Simulation summary

potassium metatantalate [Pm$\bar{3}$m], started as P4mm
functional: RS-DDH
calculated direct gap E$_{g}$,dir: 4.548 eV
lab value: smallest direct gap = 4.15 eV (295 K, spectroscopic ellipsometry)

Zn$_{2}$Cd$_{2}$Se$_{3}$Te [Pm], +2.25% shear strain between [001] and [010]
functional: HLE16
calculated direct gap E$_{g}$,dir: 1.802 eV

ordered Sc$_{0.5}$In$_{0.5}$N [R$\bar{3}$m], -1.5% biaxial strain in the (0001) plane
functional: DFT-HSE06
calculated direct gap E$_{g}$,dir: 2.625 eV

CuKCl$_{2}$ [R$\bar{3}$m], +2% biaxial strain in the (0001) plane, other dimensions held
functional: DFT-HSE06
calculated direct gap E$_{g}$,dir: 5.019 eV

ordered CuGaSe0.5S0.5Te [C2]
functional: HISS
calculated direct gap E$_{g}$,dir: 1.818 eV

ZnMgK$_{2}$As$_{2}$ [P$\bar{4}$m2]
functional: MS2
calculated direct gap E$_{g}$,dir: 0.841 eV

SrCa5O6 [C2/m]
functional: DFT-PBEsol
calculated direct gap E$_{g}$,dir: 3.701 eV

GaRhZnTi [I$\bar{4}$m2]
functional: DFT-PBEsol
remark: doubtful: the gap is so narrow that the bands may be crossed or inverted
calculated direct gap E$_{g}$,dir: 0.980 eV